Formula; Symmetry; Functional; Remark; Calculated band gap [eV]; measured
Sr2GaTaO6; I4/m, tetragonal; r²SCAN+U; -; 4.61; -
Ca2FeO3Cl; P4/nmm, tetragonal; DFT-r2SCAN; -; 1.91; optical gap 2.19 eV (from a direct-gap Tauc fit, at an unstated temperature, by optical absorption)
ZnCrO4; Cmcm, orthorhombic; HSE06+D3; -; 3.54; -
GaSI; Pca2_1, orthorhombic; DD-RSH-CAM with spin-orbit coupling; -; 3.75; -
Mg2CrNb2O8; C2/c, monoclinic; r²SCANh; -; 1.41; -
ZnSiAsP; I2_12_12_1, orthorhombic; DFT-HSE06; -; 1.79; -
Ag2HgGeSeS3; Pc; DFT-HSE06; -; 1.41; -
LiZr3Te6; P-31m; rev-vdW-DF2; -; 0.00; -
Ba3AsP2; P-62m, hexagonal; DFT-HSE06; -; 1.26; -
CuCd2GaTe4; I-42m; DFT-HSE06; -; 1.34; -
La2Zn2O5; Pnma, orthorhombic; DD-RSH-CAM with spin-orbit coupling; -; 4.64; -
CrPS3; C2/m; DFT-HSE06; -; 0.70; -
LuWN2; Pnma, orthorhombic; r²SCAN+rVV10; -; 0.00; -
AgHgSI; P2_12_12_1, orthorhombic; DFT-HSE06; -; 2.48; -
AgMg2InSe4; Pmn2_1, orthorhombic; DFT-HSE06; -; 2.26; -
BiGaTe; Pnma, orthorhombic; DFT-HSE06; -; 1.03; -
Ca2MgIr2; Immm; DFT-r2SCAN; -; 0.00; -
Hg3GeI2; Cmce, orthorhombic; DFT-HSE06; -; 1.48; -
ZrGeTe; P4/nmm, tetragonal; rev-vdW-DF2; -; 0.00; band gap 0 eV (tetragonal ZrSiS-type (PbFCl-type), metallic, no gap)
CaSc2O4; Pnma, orthorhombic; DD-r²SCANH; -; 6.24; -
NaCl-type YbP; -; DFT-r2SCAN; -; 0.00; -
NbO(AsO4); P4/n; DD-RSH-CAM with spin-orbit coupling; -; 6.33; -
CaAl2P2; P6_3/mmc, hexagonal; r²SCAN+rVV10; -; 0.50; -
PrGeSi; I4_1md, tetragonal; DFT-r2SCAN; 4f levels left out; 0.00; -